First-principles data

InGa₃Sb₃As [R3m, #160]
functional: M05
calculated direct band gap: 1.141 eV

NbWRuNi₅ [Pmm2, #25], -2% isotropic strain within the (001) plane
functional: DFT-r2SCAN
maximum first-shell Ni–neighbour separation r_max: 2.663 Å
(001) out-of-plane strain: 2.446 %

TaMoRuIr₅ [Pmm2, #25]
functional: DFT-HSE06
remark: doubtful: it includes the strain energy of another functional's geometry
E_form: -0.57 eV/atom

MnO [R3̄m, #166], -3.6% isotropic strain within the (0001) plane
functional: PBEsol+U
highest spin magnetic moment among all atomic sites: 4.417 μ_B
experiment: unstrained MnO (R-3m): ordered moment = 4.61 μB (for Mn, 2 K, neutron powder diffraction)

Ga3AsBi2 [P4/mmm]
functional: DFT-r2SCAN
E_form: 0.23 eV/atom

Cu₄Ag₂Al₉ [C2/m, #12], uniaxial strain ε = +1.5% along [010]
functional: DFT-r2SCAN
density of states within about 0.4 eV of the Fermi energy: 0.303 states/eV per atom
E_strained − E_unstrained: 1.280 meV/atom
axial stress under uniaxial loading (tensile positive): 1.912 GPa

vacancy-ordered double perovskite Cs2PtCl6 [Fm-3m], +0.8% uniaxial strain along [110]
functional: DFT-HSE06
calculated energy band gap: 3.46 eV
experiment: unstrained Cs2PtCl6 (Fm-3m): optical gap = 2.16 eV (powder)

W₂RuNi₂Si₄ [P3m1, #156]
functional: r2SCAN+rVV10
density of states within about 0.2 eV of the Fermi energy: 0.405 states/eV per atom

MnMo7 [P4/mmm]
functional: DFT-PBEsol
density of states within about 0.2 eV of the Fermi energy: 0.854 states/eV per atom
spin polarization near EF: 32.07 %
highest spin magnetic moment among all atomic sites: 1.759 μ_B

Lu₃RuGa₂Zn₃ [P6̄2m, #189]
functional: DFT-r2SCAN
mass density: 9.564 g/cm3
nearest-neighbor distance averaged over all atoms: 2.682 Å
a: 6.791 Å
c: 4.181 Å
mean bond length between the Lu site and its 15 nearest neighbours: 3.194 Å

Mn3FeHg2Al2 [Fmmm], on the lattice of Mn3FeZn2Al2
functional: DFT-r2SCAN
density of states within about 0.2 eV of the Fermi energy: 0.393 states/eV per atom
spin polarization near EF: -19.00 %
polycrystalline shear modulus in the Voigt-Reuss-Hill approximation: 90.99 GPa
E_VRH: 237.2 GPa
highest spin magnetic moment among all atomic sites: 3.202 μ_B
Poisson's ratio from the Hill-averaged bulk and shear moduli: 0.303

CrIn [Fd3̄m, #227]
functional: r2SCAN+SOC
net magnetic moment μ: 0.00 μB per atom

La₈Pt₂Se₂TeS₃ [C2/m, #12], -2.25% isotropic strain within the (100) plane
functional: PET-OMAD-S (machine-learned potential)
E_strained − E_unstrained: 15.48 meV/atom
average in-plane stress (σxx + σyy)/2 (tensile > 0): -4.465 GPa

GdAgGe [P6₃/mmc, #194]
functional: DFT-PBEsol
net magnetic moment μ: 2.35 μB per atom

Mo2TiS2Se4 [P-3m1], on the lattice of Hf2TiS2Se4
functional: r2SCAN+rVV10
density of states within about 0.2 eV of the Fermi energy: 0.526 states/eV per atom

Ca₂ZnSn [Fm3̄m, #225]
functional: PET-MAD-S 1.6 (machine-learned potential)
cell volume per atom: 26.5 Å³ per atom

NbMo [Pm3̄m, #221], uniaxial strain ε = -1% along [110]
functional: PET-OMAD-S (machine-learned potential)
E_strained − E_unstrained: 0.725 meV/atom
axial stress under uniaxial loading (tensile positive): -1.386 GPa

FePd₂Co₂Pt₄ [Cm, #8]
functional: DFT-PBEsol
net magnetic moment μ: 0.96 μB per atom

Cu₄Zn₂SiGeS₈ [C2, #5], uniaxial strain ε = +2% along [010]
functional: DFT-PBEsol
me*: 0.19 mₑ

In₇GaTe₃Se₅ [P3m1, #156], external pressure of 4.5 GPa
functional: HSE06+D3
a: 3.970 Å
c: 32.56 Å
mass density: 6.168 g/cm3
nearest-neighbor distance averaged over all atoms: 2.640 Å
shortest Ga–neighbor distance in the first coordination shell: 2.512 Å
maximum first-shell Ga–neighbour separation r_max: 2.575 Å

InH₃ [R3̄c, #167], external pressure of 10 GPa
functional: DFT-r2SCAN
calculated energy band gap: 0.28 eV

ordered Zn₀.₂₅Cd₀.₇₅S [Pm, #6]
functional: PBEsol+D3(BJ)
remark: doubtful: it includes the strain energy of another functional's geometry
E_form: -0.69 eV/atom

Si₂H₂Cl₄ [P2₁/c, #14]
functional: DFT-HSE06
calculated energy band gap: 5.78 eV

Y₃Co₂Sn₃ [C2/m, #12], -0.75% isotropic strain within the (001) plane
functional: DFT-PBEsol
density of states within about 0.2 eV of the Fermi energy: 0.661 states/eV per atom
E_strained − E_unstrained: 1.467 meV/atom
average in-plane stress (σxx + σyy)/2 (tensile > 0): -1.381 GPa

Na₂SrSe₂ [P3̄m1, #164], +2% biaxial strain in (112̄0), no Poisson relaxation
functional: DFT-PBEsol
me*: 0.21 mₑ

TeSe [F4̄3m, #216]
functional: DFT-PBEsol
mass density: 4.741 g/cm3
nearest-neighbor distance averaged over all atoms: 2.864 Å
a: 6.614 Å
shortest distance between tellurium and a neighbouring atom: 2.864 Å

Ba₂P₂O₇ [C2/m, #12]
functional: DFT-r2SCAN
mean bond length between the P site and its 4 nearest neighbours: 1.541 Å

BeZn₂SeTe₂ [P3m1, #156]
functional: DFT-PBEsol
incompressibility: 58 GPa

HgSnS [Cmcm, #63], external pressure of 2 GPa
functional: rev-vdW-DF2
cell volume per atom: 24.8 Å³ per atom

Al₃BAs₄ [R3m, #160]
functional: revTPSS
me*: 0.10 mₑ

LaCuPb [P6₃mc, #186], +1.5% isotropic strain within the (101̄0) plane
functional: DFT-r2SCAN
c: 8.108 Å
mass density: 8.744 g/cm3
nearest-neighbor distance averaged over all atoms: 2.878 Å
shortest Cu–neighbor distance in the first coordination shell: 2.749 Å
maximum first-shell Cu–neighbour separation r_max: 3.497 Å
(101̄0) out-of-plane strain: -1.100 %

V₂CSb [P6₃/mmc, #194], +1.5% isotropic strain within the (0001) plane
functional: DFT-r2SCAN
density of states within about 0.2 eV of the Fermi energy: 0.928 states/eV per atom
E_strained − E_unstrained: 6.013 meV/atom
average in-plane stress (σxx + σyy)/2 (tensile > 0): 4.763 GPa